SbAsO4 in P21/m; HSE06; theoretical band gap: 4.79 eV
NbMnSi in P-62m; r²SCAN; volume: 14.4 Å³/atom; vs expt.: volume 14.07 Å³/atom (diffraction)
KYP2S6 in P21; HSE06; theoretical least direct gap: 3.65 eV
KTlAg2Se2 in P21/m; r2SCAN+rVV10; density: 7.05 g/cm³; energy above competing phases: 14 meV/atom; cohesive energy: 3.05 eV/atom
FeNiSi in P63/mmc; r²SCAN; net magnetic moment: 0.00 μB/atom
Heusler UPd2Pb; PBE; net magnetic moment: 0.00 μB/atom
Mg5Ti3Ni2 in P4/mmm; PBE; formation energy: -0.09 eV/atom
Mn7O12 in P-1; r2SCAN+U; largest atomic moment: 4.10 μB; magnetisation: 1.41 T
LiMnFeO3 in C2221; r²SCAN; formation energy: -1.92 eV/atom
Na3BiOsVO8 in P1; r²SCAN; density: 5.39 g/cm³; energy above competing phases: 60 meV/atom; cohesive energy: 4.74 eV/atom
Rh2IrPt in P3m1; r²SCAN; density: 17.28 g/cm³; energy above competing phases: 13 meV/atom; cohesive energy: 5.93 eV/atom; states at Fermi level: 1.26 per eV per atom
NiBe6BC2 in I4/mmm, nonmagnetic calculation; r²SCAN; formation energy: -0.10 eV/atom